Simulation summary

crystal  space group  case  theory  result  measured
spinel ZnFe2O4  Fd-3m  -  PBE+U  ΔHf -1.75 eV/atom  formation enthalpy = -1172 kJ/mol (298 K, Barin's thermochemical tables)
K3ClI2  P-3m1, trigonal  -1.2% (11-20) biaxial strain  DFT (PBEsol)  volume per atom 37.9 Å3/atom  -